Cr2GaCuSe6 (R3), -0.5% uniaxial strain along [0001] by GGA-PBEsol -> average lateral strain 0.085 %
ordered W0.5Mo0.5SSe (Cm), -1% biaxial strain in the (100) plane by PBE+D3(BJ) -> calculated smallest direct gap 1.031 eV; vs lab value: W0.5Mo0.5SSe (alloy, P63/mmc): optical gap 1.74 eV (nanostructure, UV-Vis absorbance)